First-principles data

When W2CoAl3 (R-3m, no. 166) ((0001) plane strained biaxially by -1.5%) is calculated with PET-OMAD-S (machine-learned potential), the cell volume per atom is 13.2 Å³ per atom.
When RhNi2Cu2Al5 (P4mm, no. 99) ((001) plane strained biaxially by +1%) is calculated with DFT-PBEsol, the cell volume per atom is 12.6 Å³ per atom.
When Ba5V5O14 (P-3m1, no. 164) (at 8 GPa) is calculated with DFT-PBEsol (remark: doubtful), the cell volume per atom is 13.1 Å³ per atom.
When RhMn3Ag2 (Pm, no. 6) is calculated with DFT-HSE06 (remark: doubtful), the cell volume per atom is 16.4 Å³ per atom.
We ran DFT-PBEsol on AuAsO4 (C2/c, no. 15) and found that its cell volume per atom is 15.7 Å³ per atom.
As measured, WB2 (P6/mmm) has a volume of 8.03 Å³/atom (diffraction). When WB2 (R-3m, no. 166) is calculated with PET-OMat-S (machine-learned potential), the cell volume per atom is 9.6 Å³ per atom.
We ran DFT-r2SCAN on Co3GeTe4 (I-42m, no. 121) (nonmagnetic calculation) and found that its cell volume per atom is 24.0 Å³ per atom.
When C2N4O4Te3 (C2/c, no. 15) (+2% strain applied along the [100] axis) is calculated with r2SCAN+D3(BJ), the cell volume per atom is 17.8 Å³ per atom.
We ran GFN1-xTB (tight binding) on ordered Sn0.375Ge0.25Si0.375 (P3m1, no. 156) (at 1 GPa) and found that its cell volume per atom is 25.9 Å³ per atom.
When Ba2LaCoO6 (Fm-3m, no. 225) is calculated with DFT-r2SCAN, the cell volume per atom is 14.6 Å³ per atom.
When IrIn6O12 (R-3, no. 148) is calculated with DFT-r2SCAN, the cell volume per atom is 12.3 Å³ per atom.
We ran DFT-PBEsol on Pt5Ni3 (I-4m2) and found that its cell volume per atom is 13.5 Å³ per atom.
When ZrS (P4/nmm) is measured, the volume is 19.88 Å³/atom (diffraction). We ran DFT-r2SCAN on ZrS (P4/nmm) and found that its cell volume per atom is 18.0 Å³ per atom.
As measured, unstrained VSi2 (P6422) has a volume of 12.82 Å³/atom (diffraction). We ran DFT-PBEsol on hexagonal VSi2 (+2% strain applied along the [0001] axis) and found that its cell volume per atom is 12.6 Å³ per atom.
We ran DFT-PBEsol on Mg4Au3Sn (R-3m, no. 166) and found that its cell volume per atom is 18.5 Å³ per atom.
We ran DFT-PBEsol on Ca4Mg2As2BiSb (Cm, no. 8) (+1% strain applied along the [001] axis) and found that its cell volume per atom is 27.7 Å³ per atom.